DFT results

formula; space group; case; method; remark; result; expt.
MgZrIrAl; F-43m; -; r2SCAN+rVV10; -; directional harmonic mean hole mass ⟨1/mh*⟩⁻¹ 0.601 m_e; -
Zn3PbTe4; R3m, no. 160; -; MACE-MPA-0+D3(BJ) (machine-learned potential); without LO-TO splitting; ω_max(Γ) 182 cm-1; -
1T-TiTe2; -; +0.5% strain applied along the [1-100] axis; LDA; -; theoretical energy gap 0.00 eV; unstrained TiTe2 (P-3m1): band gap 0 eV (metallic, no gap)
SnPt2Ti2Si; P-4m2, no. 115; -; r2SCAN; -; theoretical energy gap 0.99 eV; -
Ba2PdPtH8; C2/m; -; PET-MAD-S 1.6 (machine-learned potential); -; bulk modulus K 31 GPa; -
β-cristobalite SiO2; I-42d; +3% biaxial strain in the (110) plane; PBEsol; without LO-TO splitting; ω_max(Γ) 1116 cm-1; unstrained SiO2 (P42/mnm): highest zone-centre phonon 966.2 cm⁻¹ (Raman)
Ta2Co3Cu; R-3m; +6.75% shear strain between [0001] and [1-100]; HSE12; without LO-TO splitting; ω_max(Γ) 443 cm-1; -
V2Ca2O7; P-1, no. 2; +2% (001) biaxial strain; r2SCAN; -; "frequency of the lowest Γ-point optical mode (negative values denote imaginary frequencies) 61.69 cm-1; direction-averaged optical dielectric constant 3.728; static refractive index n(0) averaged over directions 1.931"; -
Mg3HgSe4; P-43m, no. 215; -; r2SCAN; -; V/N 27.0 Å³/atom; -
TlAgGeF6; P312, no. 149; -3% (0001) biaxial strain; PBEsol; -; theoretical min. direct gap 2.744 eV; -
MgB; R-3m, no. 166; -; TPSS; -; "DOS within ~0.2 eV of EF 0.227 states/eV per atom; avg. Fermi velocity vF 7.071 10⁵ m/s"; -
Zn4SSe3; Cm, no. 8; ε_biax = -1.5% in the (001) plane, all other strains zero; r2SCAN; -; "E_strain 4.980 meV atom⁻¹; mean in-plane stress σ∥ (positive = tensile) -2.510 GPa"; -
Ta2Si; I4/mcm; +1.5% biaxial strain in the (001) plane; PBEsol; -; "DOS within ~0.2 eV of EF 0.561 states/eV per atom; E_strain 8.727 meV atom⁻¹; mean in-plane stress σ∥ (positive = tensile) 6.008 GPa"; -
AlCo2Cr; Fm-3m, no. 225; +1% (001) biaxial strain; LDA; -; "DOS within ~0.2 eV of EF 1.084 states/eV per atom; avg. Fermi velocity vF 1.172 10⁵ m/s; DOS spin polarization near EF 96.92 %; largest local magnetic moment (spin contribution) 1.400 μB"; -
SrSiP; P4/nmm, no. 129; -; PBEsol; -; DOS within ~0.2 eV of EF 0.295 states/eV per atom; -
Fr2PI3Br2; Cm; -; r2SCAN+D3(BJ)-ATM; -; V/N 45.6 Å³/atom; -